DFT results

compound, symmetry, case, method, remark, result, measured
cubic strontium titanate, "Pm-3m, No. 221", -, GW (G0W0 from PBE), -, computed VBM–CBM gap 3.4 eV, "band gap 3.25 eV (perovskite, ellipsometry)"
monoclinic ScBN2, "Cm, No. 8", -, rev-vdW-DF2, -, electron effective mass 0.84 m_0, -
rhombohedral In4AlP5, "R3m, No. 160", -, DFT (LDA), -, harmonic mean of the directional hole effective masses 0.181 m_0, -
hexagonal HfMnGe, "P-62m, No. 189", under uniaxial strain of +0.75% in the [0001] direction, DFT (PBEsol), doubtful, net magnetization 0.7 μB/atom, -
rhombohedral Mo2Zr2TiN5, "R-3m, No. 166", -, MACE-MPA-0 (machine-learned potential), -, formation energy per atom -1.1 eV atom⁻¹, -
HfSnCl8, P2, -1.5% uniaxial strain along [100], PET-MAD-S 1.6+D3(BJ) (machine-learned potential), -, "strain energy 0.702 meV atom⁻¹; uniaxial stress (+ tensile, − compressive) -0.563 GPa", -
monoclinic Sc2GeSnO7, "Cm, No. 8", -, vdW-DF-cx, -, harmonic mean of the directional hole effective masses 4.243 m_0, -
trigonal In6P3As2Sb, "P3m1, No. 156", -0.5% (0001) biaxial strain, PBE0, -, computed VBM–CBM gap 0.4 eV, -